Simulation summary

RhF6 in R-3 / r²SCAN, from the elastic constants / polycrystalline P-wave velocity VP: 2.06 km s⁻¹ / polycrystalline transverse sound velocity: 1.22 km s⁻¹ / θD from the elastic constants Cij: 166 K
AgGaS2 in P-4m2 / HSE / formation energy per atom: -0.6 eV/atom; vs measured: AgGaS2 (I-42d): formation enthalpy = -302.8 kJ/mol, or -0.7846 eV/atom (298 K, EMF)
Cs2Sr2BiAs in P4mm, temperature: 300 / Boltzmann equation in PET-MAD, on a structure that the potential relaxed and DFT didn't / direction-averaged lattice thermal conductivity at 300 K from the phonon BTE with a machine-learning interatomic potential: 0.85 W/(m·K) / lattice thermal conductivity along the most conductive direction at 300 K from the Boltzmann transport equation with a machine-learned potential: 1.04 W/(m·K) / lowest directional lattice thermal conductivity at 300 K from the Boltzmann transport equation with a machine-learning interatomic potential: 0.48 W/(m·K) / highest-to-lowest directional ratio of lattice thermal conductivity κl at 300 K obtained by solving the BTE with a machine learning potential (MLP): 2.16 / mean phonon thermal conductivity κph at 300 K for isotopically pure material (Boltzmann transport, machine-learned force field): 0.85 W/(m·K) / MLIP-BTE average phonon linewidth normalized by frequency at 300 K: 2.7 %
Co3Cl in I4/mmm / GGA-PBE / mass density: 5.42 g/cm3 / formation energy with respect to competing phases: 157 meV atom⁻¹ / cohesive energy of the solid: 4.20 eV/atom / electronic DOS g(EF): 0.98 per eV per atom
KCuMn2O6 in C2/m, gap: HSE06, wavelength: 589, thickness: 500 / an independent-particle absorption spectrum (r²SCAN+U, shifted to HSE06's gap) / calculated absorption onset offset E_onset − Eg: 0.15 eV / polarization-dependent absorption edge shift: 0.07 eV / linear absorption coefficient at a wavelength of 589 nm: 0.00 per μm / photovoltaic efficiency limit for an absorber thickness of 500 nm: 4.0 % / n at 589 nm: 2.38 / birefringence at a wavelength of 589 nm: 0.520
SbSeI in Pnma / r²SCAN+rVV10 / formation energy per atom: -0.4 eV/atom; vs measured: formation enthalpy = -77.31 kJ/mol (powder, 298 K, electromotive force)
K2NiF4-type Sr2TiO4 / HSE / calculated energy band gap: 3.5 eV; vs measured: band gap = 3.52 eV (powder, 295 K, diffuse reflectance)
RbNa2Au2 in I4/mmm / r²SCAN / mass density: 5.96 g/cm3 / cohesive energy of the solid: 2.24 eV/atom / electronic DOS g(EF): 0.31 per eV per atom